{"formula": "In5PAs4", "sg": "I-4", "case": "(001)-plane biaxial strain: +2%", "xc": "PBEsol", "energy relative to the unstrained cell [meV/atom]": 4.825, "mean in-plane stress, positive in tension [GPa]": 1.402}
{"formula": "Pd3Sn2Sb2", "sg": "Cm", "case": "at the lattice parameters of Ni3Sn2Sb2", "xc": "PBEsol", "calculated band gap [eV]": 0.00}
{"formula": "Cs2AgMnF6", "sg": "Fm-3m", "xc": "PBEsol", "volume [Å³ per atom]": 16.6}
{"formula": "Mg2CdO3", "sg": "C2/m", "case": "(100)-plane biaxial strain: +0.75%", "xc": "PBEsol", "volume [Å³ per atom]": 10.8}
{"formula": "SbAs7", "sg": "Pm", "case": "(100)-plane biaxial strain: +1.5%", "xc": "PBE+D3(BJ)", "remark": "doubtful", "density of states within about 0.2 eV of the Fermi level [states/eV per atom]": 0.102}
{"formula": "WSn2S3Se3", "sg": "P3m1", "xc": "r2SCAN+rVV10", "density of states within about 0.2 eV of the Fermi level [states/eV per atom]": 0.177}
{"formula": "S", "sg": "Pm-3m", "case": "+1.5% uniaxial deformation along [111]", "xc": "TPSS", "density of states within about 0.2 eV of the Fermi level [states/eV per atom]": 0.476, "mean Fermi velocity [10⁵ m/s]": 14.79}
{"formula": "BaSrF4", "sg": "P4/nmm", "xc": "PBEsol", "bulk modulus [GPa]": 67}
{"formula": "NaBiO2", "sg": "R-3m", "case": "+3% biaxial strain in the (10-10) plane", "xc": "PBE", "calculated band gap [eV]": 0.91}
{"formula": "TiMo", "sg": "Cmmm", "xc": "PBEsol", "lowest optical phonon at the zone centre (negative if imaginary) [cm⁻¹]": 175.3}
{"formula": "rhombohedral AgBiSe2", "sg": "R-3m", "case": "+3.6% uniaxial deformation along [11-20]", "xc": "PBEsol", "mean transverse strain [%]": -1.359}
{"formula": "cubic BaTiO3", "sg": "Pm-3m", "case": "started as Pmmm", "xc": "PBEsol", "volume [Å³ per atom]": 12.5, "experiment": "volume 13.14 Å³/atom (298 K, diffraction)"}
{"formula": "CuAu-type NaBi", "xc": "PBEsol", "volume [Å³ per atom]": 27.8}
{"formula": "NaFeAs", "sg": "P4/nmm", "xc": "PET-OMat-S (machine-learned potential)", "volume [Å³ per atom]": 18.1}
{"formula": "ZnSiN2", "sg": "P-6m2", "xc": "LDA", "density of states at the Fermi level [states/eV per atom]": 0.254, "mean Fermi velocity [10⁵ m/s]": 5.520}
{"formula": "In2GaPAs2", "sg": "Cm", "case": "+2% biaxial strain in the (001) plane", "xc": "HSE06+D4", "remark": "doubtful: the step to a band edge, which was taken from another method's bands, may not hold here", "calculated smallest direct gap [eV]": 0.676}